Within DFT (PBEsol), KTl2TaSe4 in I-42m is found to have an electron effective mass m* of 1.04 m0.

LiFe2SiP in I4mm was studied in r²SCAN+rVV10, where its ΔE_f equals -0.3 eV/atom.

Within DFT (PBEsol), GaAl2BP4 in Pmm2 (at 4.5 GPa) is found to have an atomic volume of 17 Å³ per atom.

Within DFT (r2SCAN), Zr2MoAg in P4/mmm is found to have a calculated E_g of 0.0 eV.

Within HSEsol, Y3SbTe2 in Immm is found to have a DOS within ~0.2 eV of E_F of 0.388 states/eV per atom.

Within DFT (PBEsol), ordered SrBr0.75Cl1.25 in Pm is found to have a calculated min. direct gap of 4.900 eV.

Within DFT (r2SCAN), InAl4N5 in Imm2 is found to have an electron effective mass m* of 0.31 m0.

BaZnIn3 in I4mm was studied in DFT (PBEsol), where its DOS within ~0.2 eV of E_F equals 0.360 states/eV per atom, its unscreened plasma energy averaged over polarisation directions equals 5.058 eV, its in-plane Drude plasma frequency equals 5.434 eV, its orientation-averaged ρλ product equals 16.82 10⁻¹⁶ Ω m² and its ρλ perpendicular to the c-axis equals 14.92 10⁻¹⁶ Ω m².

Within DFT (PBEsol), Ti3Cd2 in R-3m (remark: without LO-TO splitting) is found to have a top zone-centre optical mode of 214 cm⁻¹.

Y2AgSn in Fm-3m was studied in DFT (r2SCAN), where its atomic volume equals 25 Å³ per atom.

K2NaH2F in Cm (-2.4% biaxial strain in the (001) plane) was studied in PET-MAD-S 1.6 (machine-learned potential), where its strain-induced change in total energy equals 3.551 meV/atom and its mean in-plane normal stress in the tension-positive convention equals -1.295 GPa.

Within hybrid DFT (HSE06), ordered InP0.75As0.25 in P-43m is found to have a calculated E_g of 1.2 eV.

In2GaAl3P6 in P31m was studied in DFT (r2SCAN) (remark: without LO-TO splitting), where its top zone-centre optical mode equals 417 cm⁻¹.

ordered ScTe0.5Se1.5 in P1 was studied in hybrid DFT (HSE06), where its electron effective mass m* equals 0.44 m0.

Within HISS, Al5N2P3 in R3m (-2.4% uniaxial strain along [11-20], other dimensions held) is found to have a calculated E_g of 1.0 eV.

MgSc2C in R-3m was studied in optB86b-vdW, where its atomic volume equals 19 Å³ per atom.

Within r²SCAN+rVV10, ZnHg5Se2Te4 in Cm (at 2 GPa) is found to have an atomic volume of 30 Å³ per atom.

Within hybrid DFT (HSE06), Ca4MgTe5 in Immm (+1% biaxial strain in the (001) plane) is found to have a calculated min. direct gap of 2.585 eV.

Na2Pt2P2S7O in Cm was studied in DFT (PBEsol), where its direction-averaged hole mass m_h (harmonic mean) equals 1.650 m0 and its highest zone-center phonon frequency of the computed cell equals 948.8 cm⁻¹.

Within r²SCAN50, Zn2Cd4SeTe5 in P3m1 (-3% biaxial strain in the (0001) plane) is found to have a calculated min. direct gap of 3.610 eV.

Within PET-MAD-S 1.6 (machine-learned potential), Mg6SnS8 in Fm-3m is found to have a bulk modulus of 67 GPa.

In the lab, unstrained BP (F-43m) shows a band gap of 2.1 eV. zincblende boron phosphide in F-43m (+1.5% shear strain between [001] and [110]) was studied in DFT (r2SCAN), where its calculated E_g equals 1.4 eV.

PbSn3Se4 in Cmmm was studied in DFT (PBEsol), where its ΔE_f equals -0.5 eV/atom.

VWCN in P3m1 was studied in r²SCAN+SOC, where its ΔE_f equals -0.7 eV/atom.